Computed values

Compound & Space group & System & Method & Remark & Result & experiment \\
\hline
HgZn2SeTe2 & C222 & - & r²SCAN & - & DOS within ~0.2 eV of E$_{F}$ 0.016 states/eV per atom & - \\
RbSO4F & P-1 & - & GGA-PBEsol & - & computed smallest direct gap 2.621 eV & - \\
Zn3S2Se & P-4m2 & - & r²SCAN & - & CBM effective mass 0.17 m_0 & - \\
Nb$_{4}$Ti & C2/m, No. 12 & uniaxial strain ∥ [100]: +1.6% & r²SCAN+rVV10 & - & DOS within ~0.2 eV of E$_{F}$ 1.306 states/eV per atom & - \\
MoNbTi$_{2}$S$_{8}$ & Pmm2, No. 25 & - & rev-vdW-DF2 & doubtful & extinction coefficient k at 589 nm 0.936 & - \\
GeBi$_{2}$Te$_{4}$ & I-4m2, No. 119 & - & PET-OMAD-S (machine-learned potential) & - & mean atomic volume 32.3 Å³ per atom & GeBi2Te4 (R-3m): volume 29.61 Å³/atom (diffraction) \\
YbI2 & Pnma & on the lattice of EuI2 & GGA-PBEsol & - & CBM effective mass 0.50 m_0 & - \\
Pb$_{3}$Cd$_{4}$S$_{6}$Se & R3m, No. 160 & - & r²SCAN & - & ρ 5.382 g/cm3; mean distance to the closest neighbouring atom 2.634 Å; a-axis lattice constant 4.207 Å; c-axis lattice parameter 81.06 Å; average Pb-site bond length (4 nearest neighbors) 2.885 Å & - \\
Cu3AsS3Se & Aem2 & - & HSE06 & doubtful & computed bandgap 0.41 eV & - \\
Ba$_{4}$As$_{2}$O & I4mm, No. 107 & - & LDA & - & computed smallest direct gap 0.625 eV & - \\
Ir$_{2}$C & Pnnm, No. 58 & lattice fixed to that of Co$_{2}$C & GGA-PBEsol & - & DOS within ~0.2 eV of E$_{F}$ 0.303 states/eV per atom & - \\
CsCl-type LaMg & - & - & GGA-PBEsol & - & mean atomic volume 29.9 Å³ per atom & volume 31.29 Å³/atom (diffraction) \\
BiSnCu & R-3m, No. 166 & - & HLE17 & doubtful & DOS within ~0.2 eV of E$_{F}$ 0.372 states/eV per atom & - \\
PbTe & P6$_{3}$/mmc, No. 194 & uniaxial strain ∥ [0001]: +1% & r²SCAN & - & mean atomic volume 35.5 Å³ per atom & unstrained PbTe (Fm-3m): volume 29.18 Å³/atom (diffraction) \\
C3H9ClSn & P21/m & - & r²SCANh & - & computed bandgap 5.91 eV & - \\
RuRh4Ni5 & P3m1 & +2.25% biaxial strain in the (0001) plane & r²SCAN & - & spin polarization near the Fermi level -34.49 %; largest atomic spin magnetic moment 1.026 Bohr magnetons; strain energy 16.21 meV per atom; average in-plane stress (tensile positive) 8.650 GPa & - \\
SnNiAu$_{2}$ & R3m, No. 160 & - & SevenNet-0 (machine-learned potential) & - & mean atomic volume 18.6 Å³ per atom & - \\
MgBePb2P4 & I-4 & - & HSE06 & - & computed smallest direct gap 0.993 eV; harmonic mean of the directional hole effective masses 0.208 m_0 & - \\
AlCr$_{8}$ & C2/m, No. 12 & - & TM & - & DOS within ~0.2 eV of E$_{F}$ 0.723 states/eV per atom & - \\
SrCaGeO4 & Cmcm & - & GGA-PBEsol & - & mean atomic volume 12.3 Å³ per atom & - \\
CoRu$_{2}$Mn & I4/mmm, No. 139 & lattice fixed to that of MnFe$_{2}$Co & GGA-PBEsol & doubtful & DOS within ~0.2 eV of E$_{F}$ 1.089 states/eV per atom; largest atomic spin magnetic moment 0.682 Bohr magnetons & - \\
PbCoZrLi & F-43m, No. 216 & - & r²SCAN+rVV10 & - & mean atomic volume 15.8 Å³ per atom & - \\
CrLaO4 & C2/c & on the lattice of LaMoO4 & PBEsol+DMFT & - & computed bandgap 0.00 eV & - \\
Al3NbO7 & Pnma & - & GGA-PBEsol & doubtful & CBM effective mass 2.62 m_0 & - \\